Calculated properties

Formula, Space group, System, experiment, Functional, Remark, Result
AsNaSe2, Pbca, -, -, OFR2, -, ΔHf -0.6 eV per atom
TlSe-type InSe2Tl, -, on the r2SCAN+rVV10 structure, "smallest direct gap 1.36 eV (TlSe type, single crystal, forbidden direct transition, extrapolated to zero pressure, optical absorption)", G0W0 from r2SCAN, -, computed minimum vertical gap between the valence and conduction bands 1.55 eV
Bi2CaMg2, P-3m1, -, "a = 4.724 Å (trigonal CaAl2Si2-type, 300 K, powder XRD)", rVV10, -, lattice constant a 4.797 Å; unit cell dimension c 7.733 Å
Mo, Im-3m, -, "C44 109.5 GPa (bcc, single crystal, 300 K)", B3LYP, -, single-crystal elastic constant C33 481 GPa; single-crystal elastic constant C44 95.6 GPa; single-crystal elastic constant C66 95.6 GPa
hexagonal FeGe, -, -, "a = 4.993, c = 4.053 Å (B35 (CoSn-type) kagome, single crystal, 270 K, synchrotron single-crystal XRD)", PBE, -, lattice constant a 4.958 Å; unit cell dimension c 4.070 Å
Ag2I3O11V, Pbca, -, -, r2SCAN0, -, atomic volume 14 Å3/atom
demicheleite-(Br) (BiBrS), -, -, volume 26.00 Å³/atom (diffraction), r2SCAN+rVV10, -, atomic volume 27 Å3/atom
rutile GeO2, -, -, "a = 4.395, c = 2.859 Å (rutile)", BEEF-vdW, -, lattice constant a 4.493 Å; unit cell dimension c 2.910 Å
alpha-Mn3O4, -, -, "ordered moment 3.78 μB (hausmannite, for Mn, 29 K, tetrahedral A site)", optB86b-vdW, -, spin moment at the Mn site 3.70 μ_B
B2 CsI, -, -, "shear modulus 7.28 GPa (CsCl type, 295 K, Hill average of measured single-crystal constants, ultrasonic pulse), Young's modulus 18 GPa (cubic, polycrystal, 293 K), Poisson's ratio 0.27 (cubic, 293 K, polycrystal average from single-crystal data), C11 24.52 GPa (single crystal, 300 K), C12 7.93 GPa (single crystal, 4.2 K)", optB86b-vdW, -, G (polycrystalline average) 8.88 GPa; polycrystalline Young's modulus E 22.0 GPa; Poisson's ratio of a randomly oriented polycrystal 0.236; single-crystal elastic constant C11 26.1 GPa; single-crystal elastic constant C12 7.7 GPa; single-crystal elastic constant C13 7.7 GPa
rock-salt LiCl, Fm-3m, -, a = 5.14 Å (298 K), r2SCANh, -, lattice constant a 5.108 Å
mullite-type BiMn2O5, -, -, -, r2SCAN, -, spin moment at the Mn site 3.18 μ_B
LiZnPO4, Cc, -, -, PBE0, -, electronic contribution to the dielectric constant 2.46
BaMgF4, Cmc21, -, "refractive index 1.4666 (single crystal, at 587.725 nm, middle principal value, 295 K)", HSE06, "of the electrons alone, at long wavelengths", index of refraction (n) 1.47; optical birefringence 0.0300
AlB2-type B2Lu, -, -, -, r2SCAN0, -, ΔHf -0.7 eV per atom
InNaTe2, I4/mcm, -, volume 31.53 Å³/atom (diffraction), revTPSS, -, atomic volume 31 Å3/atom